Al$_{2}$NP (R3m, #160), ε$_{biax}$ = +1.2% in the (0001) plane by vdW-DF-cx -> volume 16 Å³ per atom
SiO$_{2}$ (Cc, #9), pressure: 6 GPa by DFT (PBEsol) -> volume 13 Å³ per atom [experimental value: SiO2 (Cc) at ambient pressure: volume = 14.65 Å³/atom (diffraction)]
Mg$_{3}$InGaO$_{6}$ (R3m, #160), -1.5% axial strain in the [0001] direction by MACE-MPA-0 (machine-learned potential) -> volume 12 Å³ per atom
AlInN$_{2}$ (R3m, #160), ε$_{biax}$ = -1% in the (0001) plane by PET-OMAD-S (machine-learned potential) -> volume 13 Å³ per atom